WC gives ScNbFe₄ (F-43m, no. 216) a total magnetic moment per atom of 0.99 μB per atom. In the lab, Sc0.5Nb0.5Fe2 (alloy, P63/mmc) shows a saturation moment per atom of 0.1433 μB (4 K, magnetometry).
DFT (PBEsol) predicts that CsK₄CuO₂Se (P4/mmm, no. 123) (-0.75% axial strain in the [001] direction) has a lowest zone-center optical phonon frequency (negative if imaginary) of 50.77 cm^-1.
DFT (PBEsol) gives Ga₃P₂As (C2/m, no. 12) a formation energy from the elements of -0.24 eV per atom.
HSE06 hybrid DFT predicts that Os₂S₅ (C2/m, no. 12) has a volume of 20.3 A^3/atom.